Simulation summary

Compound	Space group	Case	Functional	Computed band gap [eV]	lab value
La2YTaO7	Cmmm	P = 5 GPa	DFT (PBEsol)	3.09	-
InGa3PAs3	Pmm2	under uniaxial strain of -3% in the [010] direction	HSE03	0.77	-
ordered VS1.5Se0.5	P-3m1	-	DFT-LDA	0.00	-
Mg2Zn2SeTe3	Pmm2	sheared by +1.8% between the [001] and [010] axes	DFT (PBEsol)	1.16	-
willemite-II Si3N4	I-43d	P = 16 GPa	r2SCAN meta-GGA	4.84	Si3N4 (amorphous) at ambient pressure: band gap = 5.0 eV (approximate value)
alpha-PbO2-type TiO2	-	under uniaxial strain of +1.6% in the [001] direction	GW (G0W0@PBE)	3.85	TiO2 (Pbcn): optical gap = 3.18 eV (nanostructure, roughly, taken as an indirect gap, at an unstated temperature, by EELS and diffuse reflectance, on a nanocrystalline powder)
Ni15Al4	P4/mmm	-	DFT (PBEsol)	0.00	-
ordered RuGe0.2Si0.8	R-3m	-	DFT (PBE)	0.00	-
Mg2AsCl	P3m1	-	DFT (PBE)	1.28	-
Mg2LaTe3F	P-6m2	+2.4% biaxial strain parallel to (0001)	PBE0@PBE	3.19	-
CdSn3O4	P4mm	-	r2SCAN+D3(BJ)	0.42	-
ordered Al0.25Ga0.75P	P-43m	-	GW (G0W0@PBE)	2.03	-
Ge4SSeTe2	Pm	-	HSE06 hybrid DFT	0.88	-
AgSbSe2	P3m1	at 6 GPa	r2SCAN meta-GGA	0.35	AgSbSe2 (Fm-3m) at ambient pressure: band gap = 0.58 eV (298 K)
ordered W0.25Mo0.75S2	P-6m2	-	GW (G0W0@PBEsol)	1.27	-
GeBi4Te7	P-3m1	-1.5% [0001] uniaxial strain, lateral dimensions fixed	DFT-LDA	0.36	unstrained GeBi4Te7 (P-3m1): band gap = 0.21 eV (powder, temperature dependence of resistivity in the intrinsic region)